First-principles data

GLLB-SC predicts that a 2D sheet of InS (on the lattice of InSe) has a calculated minimum direct energy gap of 2.517 eV.
DFT (PBEsol) gives Mo6NiS8 in R-3 a maximum local spin moment of 0.382 μ_B.
In the lab, unstrained AlN (P63mc) shows a volume of 10.43 Å³/atom (diffraction). MACE-MPA-0+D3(BJ) (machine-learned potential) gives layered hexagonal AlN (+2.4% uniaxial strain along [0001]) a V/N of 9.8 Å^3/atom.
DFT (PBE) predicts that CdCu5O6 in P3m1 (at 8 GPa) has an a-axis lattice constant of 3.148 angstrom, a unit-cell parameter c of 16.39 angstrom, a D_calc of 6.210 g/cm3, a mean nearest-neighbour distance of 1.933 angstrom and a mean bond length between the Cu site and its 4 nearest neighbours of 1.938 angstrom.
DFT (PBEsol) predicts that Li3N in P6/mmm (+1% biaxial strain in the (0001) plane) (remark: without LO-TO splitting) has a maximum zone-center phonon frequency (no LO-TO splitting) of 686 cm^-1.
DFT-LDA predicts that a sheet of WReS3Se has a D(E) averaged from about 0.2 eV below to about 0.2 eV above EF of 0.538 states/eV per atom.
DFT (PBE) predicts that CuAu-ordered GaAs₀.₅Sb₀.₅ has a formation energy of -0.22 eV/atom.
DFT (PBEsol) predicts that L12 Pt3Sn in Pm-3m has a D(E) averaged from about 0.2 eV below to about 0.2 eV above EF of 0.294 states/eV per atom, an average Fermi velocity of 3.123 10⁵ m/s, a shear modulus (VRH average) of 70.29 GPa, a VRH-averaged elastic modulus E of 191.6 GPa, an elastic stiffness constant C11 of 309.4 GPa and an elastic stiffness constant C12 of 195.0 GPa.
DFT (PBE) predicts that Nb₂RuIrO₈ in Cmmm has a net magnetic moment μ of 0.08 Bohr magnetons per atom.
PET-OMAD-S (machine-learned potential) predicts that W₂MoO₉ in P4/mmm (at 7.5 GPa) has a V/N of 13.3 Å^3/atom.
In experiments on unstrained Mn3SnC (cubic antiperovskite, Pm-3m), the ordered moment is 2.5 μB (for Mn, 6 K, neutron powder diffraction). DFT (PBE) gives Mn₃SnC in Pm3̄m (-2% biaxial strain in the (001) plane) a D(E) averaged from about 0.2 eV below to about 0.2 eV above EF of 0.730 states/eV per atom, a near-EF spin polarization of -37.81 %, a maximum local spin moment of 1.133 μ_B, an energy difference ΔE with respect to the unstrained lattice of 14.57 meV per atom and a mean in-plane normal stress in the tension-positive convention of -10.23 GPa.
DFT (PBEsol) predicts that Ba₂AgO₆I in Fm3̄m (at 6 GPa) has a calculated Eg of 0.00 eV.